Formula; Symmetry; Case; Theory; Remark; Result; lab value
YbIn3; -; (111) film, about 8 Å thick, with Ga for the outermost In; LDA+SOC; -; calculated bandgap energy 0.0 eV; -
cubic PdTl₂Cl₆; Fm3̄m; -; rev-vdW-DF2; -; electron band mass 0.69 m₀; -
AsP; P3m1; sheet, 2 layers; LDA; doubtful; conduction band minimum below the vacuum level 5.0 eV; -
tetragonal Cd₃Zn₂S₃Te₂; I4̄m2; -; LDA; -; hole effective mass mh* harmonically averaged over directions 0.157 m₀; -
monoclinic Sr₂Mn₂SnO₈; C2/m; -; r2SCAN+rVV10; doubtful: it includes the strain energy of another functional's geometry; formation energy -2.5 eV per atom; -
C11b Ti₂Pd; -; Sc_Ti defect, 1 of 18 replaced; r2SCAN+SOC; -; substitution energy E_sub 0.2 eV; -
orthorhombic CsYbI₃; Pnma; (100) face, film 8.6 angstroms in thickness; HSE06; 4f levels left out; conduction band minimum below the vacuum level 2.2 eV; -
Sr2AuBi; P4/mmm; -; r²SCAN; -; "a-axis length 5.593 angstrom; lattice constant c 4.047 angstrom"; -
monoclinic Ni₃Sb₂As₂; P2₁/c; Co_Ni defect (8-fold site), 1 of 12 replaced; LDA; doubtful: it includes the strain energy of another functional's geometry; substitution energy E_sub 0.1 eV; -
triclinic copper(II) tantalate; P1̄; (001) face, film 5.9 angstroms in thickness; r²SCAN; not the ground state; conduction band minimum below the vacuum level 3.6 eV; -
Rb2TeO4; I4/mmm; neutral Rb vacancy, 35-atom cell; MS-B86bl; -; "calculated largest gap near EF 1.649 eV; calculated HOMO-LUMO energy gap ΔEHL 0.000 eV"; -
tetragonal Rh₅Pt₄; I4/mmm; (001) face, film 7.7 angstroms in thickness; r²SCAN; -; average DOS within approximately ±0.2 eV of the Fermi level 1.661 states/eV per atom; -
monoclinic Sb₄Se₃Te₃; Cm; two-dimensional crystal, thickness 1 layer; LDA; doubtful; VBM depth below vacuum 5.3 eV; -
rhombohedral Pd₃Ge₄; R3̄m; (112̄0) face, film 7.9 angstroms in thickness; LDA; -; work function Φ 4.8 eV; -
rhombohedral GaAl₅Sb₆; R3; neutral Sb_Ga defect, pure-element reservoirs, 48-atom supercell; PET-OMAD-S+D3(BJ) (machine-learned potential); -; defect formation energy 1.1 eV; -
monoclinic NaLi₂AgIn₂Ga₂S₈; C2; -; PBEsol; -; "ρ_calc 3.541 g/cc; average nearest-neighbour interatomic distance 2.373 angstrom; a-axis length 8.202 angstrom; b-axis length 10.71 angstrom; lattice constant c 8.221 angstrom; angle between the a and c axes of the conventional cell 90.03 °"; -
LiTl2TiCl6; R-3; neutral Tl vacancy, 40-atom cell, from the pure elements; PET-OMat-S (machine-learned potential); -; defect formation energy 0.6 eV; -
Pd2Au4In5Sn3; P1; -; LDA; doubtful: it includes the strain energy of another functional's geometry; formation energy referenced to the C2/m phases of PdAu₂Sn₄ and PdAu₂In₄ 1.459 meV atom⁻¹; -
monoclinic Fe₃Ni₈; C2/m; (001) face, film 8.6 angstroms in thickness; EAM (force field); -; specific surface energy 2.0 J m⁻²; -
hexagonal BeHfSi; P6₃/mmc; (112̄0) face, film 5.5 angstroms in thickness; HISS; -; calculated bandgap energy 0.0 eV; -
orthorhombic Pt₆Ni₅Si; Cmmm; -; LDA; doubtful: it includes the strain energy of another functional's geometry; formation energy -0.2 eV per atom; -
tetragonal ZrTaSi; I4/mmm; (001) face, film 21.9 angstroms in thickness; GAM; -; average DOS within approximately ±0.2 eV of the Fermi level 0.569 states/eV per atom; -
tetragonal ditantalum silicide; I4/mcm; Mg_Ta defect, 1 of 16 replaced; r²SCAN; -; average DOS within approximately ±0.4 eV of the Fermi level 0.520 states/eV per atom; -
cadmium germanium diphosphide chalcopyrite; -; Si_P defect, 1 of 16 replaced; LDA; doubtful: the moment doesn't fit the electron count, so bands are partly filled on this k-mesh; "cell spin magnetic moment 0.893 μB; largest local spin magnetic moment μ_spin 0.405 μB"; -
TiCo2Al2; -; (100) film, about 11 Å thick, with Cu for the outermost Al; PBEsol; -; net magnetic moment μ 0.0 μ_B/atom; -
cubic La₂NiGa₆; Fm3̄m; (311) face, film 10.6 angstroms in thickness; r²SCAN; -; "average nearest-neighbour interatomic distance 2.578 angstrom; slab thickness d between the centres of the outermost atoms 9.381 angstrom; shortest interatomic distance 2.345 angstrom"; -
hexagonal YbZnPb; P6₃mc; (101̄0) face, film 4.1 angstroms in thickness; LDA; doubtful: it includes the strain energy of another functional's geometry; specific surface energy 1.1 J m⁻²; -
rhombohedral Mg₂Cd₃S₄Te; R3m; neutral Cd_Mg defect (next to 1 S and 3 Te), pure-element reservoirs, 40-atom supercell; rMS-RPBEl; doubtful: it includes the strain energy of another functional's geometry; defect formation energy 1.2 eV; -
BaAuGe; P63/mmc; neutral Ge interstitial, 24-atom cell; HISS; -; average DOS within approximately ±0.4 eV of the Fermi level 0.341 states/eV per atom; -
tetragonal BaHfN₂; P4/nmm; Ta_Hf defect, 1 of 8 replaced; PBEsol; -; "calculated largest gap near EF 0.800 eV; calculated HOMO-LUMO energy gap ΔEHL 0.000 eV"; undoped BaHfN2 (P4/nmm): band gap = 2.17 eV (polycrystal, optical absorption edge)
monoclinic MoAl₅; C2/c; Fe_Al defect (next to 9 Al and 3 Mo), 1 of 30 replaced; HSE06; doubtful: it includes the strain energy of another functional's geometry; substitution energy E_sub 0.1 eV; -
rock salt gallium(III) nitride; Fm3̄m; Al_Ga defect, 12.5% Al substitution; HSE06; -; "a-axis length 4.189 angstrom; average bond length at the dopant site (6 nearest neighbors) 2.067 angstrom; ΔV_atom/V_atom -1.445 %"; -